Simulation summary

Q: What does r²SCAN give for CaAuZn (Pnma, no. 62)?
A: The formation enthalpy is -0.7 eV per atom.

Q: What does PET-MAD-S 1.6 (machine-learned potential) give for ordered IrSn0.5Ge0.5 (Pmma, no. 51) (periodic 1/1 multilayer)?
A: The G_VRH is 63.13 GPa, the isotropic Young's modulus in the Voigt–Reuss–Hill (VRH) scheme is 168.3 GPa, the νH is 0.333, the polycrystalline longitudinal elastic wave velocity vl is 4.351 km s⁻¹, the isotropic aggregate VS is 2.176 km s⁻¹ and the Debye temperature from elastic constants is 277.7 K.

Q: What does r²SCAN-L give for rock-salt ZnO (Fm-3m)?
A: The V/N is 10 Å³ per atom.
In experiments on ZnO (P63mc), the volume is 11.90 Å³/atom (293 K, diffraction).

Q: What does PBEsol+U give for wolframite-type manganese tungsten oxide (remark: not the ground state)?
A: The maximum site-projected spin moment is 4.643 Bohr magnetons.
When it is measured, the ordered moment is 4.42 μB (for Mn).

Q: What does GGA-PBEsol give for LaScAl2O6 (P4/mmm) (2 + 2 superlattice)?
A: The effective mass of electrons is 0.86 m_e.

Q: What does GGA-PBEsol give for SrCaPd2Ga (P2, no. 3) (periodic 2/2 multilayer)?
A: The formation enthalpy is -0.7 eV per atom.

Task: estimate the SOGGA11 result for ordered Pd2AgZn0.5Hg0.5 (P4/mmm, no. 123) (periodic 1/1 multilayer).
Answer: V/N 17 Å³ per atom

Task: estimate the r²SCAN result for CaPd2Al (Pmmn).
Answer: ρ_calc 5.777 g cm⁻³, mean nearest-neighbour distance 2.672 Å, lattice constant a 4.247 Å, lattice parameter b 6.793 Å, c 5.577 Å and average distance between Ca and its 14 nearest neighbours 3.298 Å